{"compound": "AlZnP2N5", "space_group": "#8", "system": "temperature: 300, grain: 20", "method": "r2SCAN", "lattice thermal conductivity along c at 300 K by the Boltzmann equation in r2SCAN [W/(m K)]": 15.26}
{"compound": "FeRbN2", "space_group": "#227", "method": "r2SCAN", "shear modulus [GPa]": 41, "Young's modulus [GPa]": 110}
{"compound": "BaLiO", "space_group": "#129", "method": "r2SCAN", "density [g/cm³]": 4.11, "energy above competing phases [meV/atom]": 81, "cohesive energy [eV/atom]": 3.99, "states at Fermi level [per eV per atom]": 0.22}
{"compound": "AlGaTl2Te4", "space_group": "#121", "method": "r²SCAN+rVV10", "density [g/cm³]": 6.85, "energy above competing phases [meV/atom]": 1, "cohesive energy [eV/atom]": 3.18}
{"compound": "Cd7Si3Se13", "space_group": "#146", "method": "r²SCAN+rVV10", "formation energy [eV per atom]": -0.52}
{"compound": "TlInSe2", "space_group": "R-3m", "method": "r2SCAN", "bulk modulus [GPa]": 46}
{"compound": "C15 V2Zr", "space_group": "#227", "method": "r2SCAN", "remark": "the magnetic order is undecided", "net magnetic moment [μB per atom]": 0.00}
{"compound": "VBe2BO6", "space_group": "#5", "system": "temperature: 300, grain: 20", "method": "HSE06", "lattice thermal conductivity along c at 300 K by the Boltzmann equation in HSE06 [W/(m K)]": 18.90}
{"compound": "PdSn4", "space_group": "Ccce", "method": "a learned potential, harmonic, on a structure that the potential relaxed and DFT didn't", "lowest optical phonon at Γ (negative if imaginary) by a learned potential [cm⁻¹]": 43, "highest phonon at Γ without the LO shift by a learned potential [cm⁻¹]": 168, "lowest phonon among the waves that double the cell (negative if imaginary) by a learned potential [cm⁻¹]": 22, "most imaginary phonon (negative, or 0 if there is none) by a learned potential [cm⁻¹]": 0, "top of the phonon spectrum by a learned potential [cm⁻¹]": 168, "mean phonon frequency by a learned potential [cm⁻¹]": 104}
{"compound": "(31-1)-oriented ReTi5Zr3 surface", "space_group": "#1", "method": "r2SCAN", "surface energy [J/m²]": 1.96}
{"compound": "HfSiO4", "space_group": "I41/amd", "system": "temperature: 300", "method": "Boltzmann equation in PET-MAD, on a structure that the potential relaxed and DFT didn't", "mean lattice thermal conductivity at 300 K by the Boltzmann equation in a learned potential [W/(m K)]": 21.41, "lattice thermal conductivity in its best direction at 300 K by the Boltzmann equation in a learned potential [W/(m K)]": 26.77, "lattice thermal conductivity in its worst direction at 300 K by the Boltzmann equation in a learned potential [W/(m K)]": 18.73, "ratio of the best direction's lattice thermal conductivity to the worst's at 300 K by the Boltzmann equation in a learned potential": 1.43, "mean lattice thermal conductivity with one isotope of each element at 300 K by the Boltzmann equation in a learned potential [W/(m K)]": 21.57, "mean width of the phonons, as a share of their frequency, at 300 K by the Boltzmann equation in a learned potential [%]": 0.95, "observed": "thermal conductivity 11 W/(m K) (polycrystal, 295 K)"}
{"compound": "BaPbZrPoO6", "space_group": "C2/c", "system": "(010) surface", "method": "r2SCAN", "remark": "perhaps lowered by a distortion", "surface energy [J/m²]": 0.60}